Computed values

| Compound | Space group | Case | Functional | Mean atomic volume [Å³ per atom] | experimental value |
|---|---|---|---|---|---|
| NiPd3Ge4 | Pm | - | PBEsol | 15.2 | - |
| C2H12B2N2 | P21/c | under 6 GPa pressure | r2SCAN+D3(BJ) | 5.8 | C2H12B2N2 (P21/c) at ambient pressure: volume 7.55 Å³/atom (100 K, diffraction) |
| gold copper aluminum telluride Au2CuAlTe4 | Aem2 | - | PBEsol | 28.2 | - |
| Cu2ZnBr2I2 | P1 | - | GFN1-xTB (tight binding) | 30.1 | - |
| Cu8SnGe | P422 | - | PBEsol+SOC | 13.8 | - |
| WMoSSe2Te | P3m1 | +2% biaxial strain in the (0001) plane | rev-vdW-DF2 | 21.6 | - |
| Sc3Cu4 intermetallic | I4/mmm | (001)-plane biaxial strain: +1.6% | HSE06 | 17.0 | - |
| RuCo4Ga3 intermetallic | P4/mmm | - | PBEsol | 11.5 | - |
| Zr3Se5Te | R3 | (0001)-plane biaxial strain: -1.5% | rev-vdW-DF2 | 25.5 | - |
| KMgBiI6 | P312 | - | PBEsol | 43.0 | - |
| Ir3Pb4 intermetallic | R-3m | - | optPBE-vdW | 23.6 | - |
| TaNbMn2Ni4 intermetallic | P4/mmm | ε_[001] = +0.5%, uniaxial | MACE-MPA-0 (machine-learned potential) | 12.9 | - |
| ordered Ti5Ta0.5Nb0.5 | C2/m | (001)-plane biaxial strain: +2.4% | r2SCAN+rVV10 | 17.4 | - |
| Ba2SrGaO | P4/mmm | - | MS-PBEl | 31.1 | - |
| C8H10N2O6 | P1 | - | PET-MAD-S 1.6+D3(BJ) (machine-learned potential) | 9.0 | volume 9.63 Å³/atom (293 K, diffraction) |
| Mg4FeSTe4 | I-4 | - | r2SCAN | 30.2 | - |
| LaPtGeSi | Cmcm | - | optB88-vdW | 21.0 | - |
| HfMoCN | R3m | - | PET-MAD-S 1.6 (machine-learned potential) | 11.1 | - |
| Ru7Co intermetallic | Fm-3m | - | optB86b-vdW | 13.2 | - |
| yttrium scandium aluminum nitride YSc2Al2N5 | C2/m | (001)-plane biaxial strain: -0.5% | PET-OMat-S (machine-learned potential) | 10.9 | - |
| WSeTe | C2/m | 65% unlike-species pairs, C2/m ordering | PET-OMAD-S+D3(BJ) (machine-learned potential) | 21.1 | - |
| KHBr2 | R-3m | - | r2SCAN | 36.4 | - |
| HfPdMnGa intermetallic | F-43m | - | rMS-RPBEl | 14.9 | - |
| yttrium palladium selenide YPd5Se | P4/mmm | ε_[001] = +3%, uniaxial | r2SCAN | 17.5 | - |